Computed values

r2SCAN run on zinc-blende SiGe finished: bulk modulus = 86 GPa
PBE run on cobalt (Fm-3m) finished: bulk modulus = 215 GPa [lab value: bulk modulus 182 GPa (300 K)]
PET-MAD-S 1.6 (machine-learned potential) run on InAlAsBi (P3m1) finished: bulk modulus = 50 GPa
EAM (force field) run on FePtNi (Imm2) finished: bulk modulus = 193 GPa
PBEsol run on In3ClBr2 (P-6m2) finished: bulk modulus = 18 GPa
LDA run on InAlN2 (P3m1) finished: bulk modulus = 167 GPa
PET-OMat-S (machine-learned potential) run on NbVO5 (Cc) finished: bulk modulus = 100 GPa
PET-OMAD-S (machine-learned potential) run on GeSi7 (Pm), using the PbSi7 cell parameters finished: bulk modulus = 60 GPa
PET-MAD-S 1.6 (machine-learned potential) run on In5GaSb6 (Cm) finished: bulk modulus = 44 GPa
MACE-MPA-0 (machine-learned potential) run on Mo5Ag (P2/m) finished: bulk modulus = 229 GPa
PET-MAD-S 1.6 (machine-learned potential) run on Zr2SbAs3S12 (Pm) finished: bulk modulus = 16 GPa
MACE-MPA-0 (machine-learned potential) run on CoAg3 (R-3m) finished: bulk modulus = 99 GPa